Cu2InGaTe4 (space group I-4); r²SCAN; calculated band gap: 0.60 eV; vs experiment: Cu2InGaTe4 (alloy, I-42d): band gap = 1.27 eV (film, optical absorption)
OsGa3 (space group P4_2/mnm, no. 136); HSE06; calculated band gap: 1.16 eV
Zr2Ge (space group I4/mcm, no. 140); rev-vdW-DF2; calculated band gap: 0.00 eV
Zr2ZnAgIn2 (space group P-6m2, no. 187); HISS; calculated band gap: 0.00 eV
Sn2ZnO3 (space group C2/m, no. 12); HSE06 (remark: doubtful); calculated band gap: 0.28 eV
YScSn (space group P4/nmm, no. 129); r²SCAN; calculated band gap: 0.00 eV
Cs2CoS2F (space group P-3m1, no. 164); SOGGA11; calculated band gap: 0.57 eV
Ti3ZnN (space group Pm-3m); HISS+SOC; calculated band gap: 0.00 eV
Li3Sb (lithium antimonide) (space group Fm-3m, no. 225); HSE06; calculated band gap: 1.20 eV; vs experiment: band gap = 1.25 eV (β)
In2TeSe (space group P4mm); LDA; calculated band gap: 0.00 eV
TiTa2Al2 (space group P4/mbm); AM05; calculated band gap: 0.00 eV
CaFeS2O8 (space group C2/m, no. 12); r²SCAN; calculated band gap: 1.23 eV
ZrZnInAl (space group Pmmm); HSE06; calculated band gap: 0.00 eV
Sc5AlSb6 (space group R3, no. 146); HSE06; calculated band gap: 0.00 eV
Al4GeHfO10 (space group Amm2); HSE06; calculated band gap: 5.95 eV
TiTaMoRh (space group F-43m, no. 216); HSEsol; calculated band gap: 0.00 eV
RbHgScF6 (space group P312, no. 149), +2.4% uniaxial strain along [11-20]; HSE06; calculated band gap: 5.38 eV
LiZnP (lithium zinc phosphide) (space group P6_3mc, no. 186); DD-r2SCANH; calculated band gap: 2.10 eV; vs experiment: LiZnP (F-43m): band gap = 2.04 eV (direct)
La3Sb2Se (space group P-3m1, no. 164); HSE06; calculated band gap: 0.00 eV
HfPd6In (space group P4/mmm); AM05; calculated band gap: 0.00 eV
MnS2 (space group P-3m1); r2SCAN+rVV10; calculated band gap: 0.22 eV; vs experiment: MnS2 (Pa-3): band gap = 2.0 eV (approximate value quoted from Zhou et al.)
ZrTaSn2S8 (space group C2/m, no. 12); HSE12s+SOC; calculated band gap: 0.00 eV
wurtzite aluminum antimonide (space group P6_3mc, no. 186), -0.75% biaxial strain in the (0001) plane; HSE06; calculated band gap: 1.63 eV; vs experiment: unstrained AlSb (F-43m): band gap = 1.6 eV (300 K)
Ca2AuAg (space group Fm-3m, no. 225); HSEsol; calculated band gap: 0.00 eV
TiTaN (space group P4/mmm, no. 123); LDA; calculated band gap: 0.00 eV
HfRuRh2B (space group P4/mmm, no. 123); revTPSS; calculated band gap: 0.00 eV
InAsS (space group P2_1/m, no. 11), +2.4% uniaxial strain along [100], other dimensions held; r²SCAN; calculated band gap: 0.00 eV
LiZrNO (space group Pmmn, no. 59); LDA; calculated band gap: 1.65 eV
Au3PtGa4 (space group P4/mmm, no. 123); HSE06; calculated band gap: 0.00 eV
GaAl5P6 (space group Pmm2, no. 25); DD-PBE0; calculated band gap: 2.19 eV
PdInBi (space group P6_3mc, no. 186); AM05; calculated band gap: 0.00 eV
Pt3Se4Te2 (space group P3m1, no. 156), +0.8% uniaxial strain along [11-20]; HSEsol; calculated band gap: 0.00 eV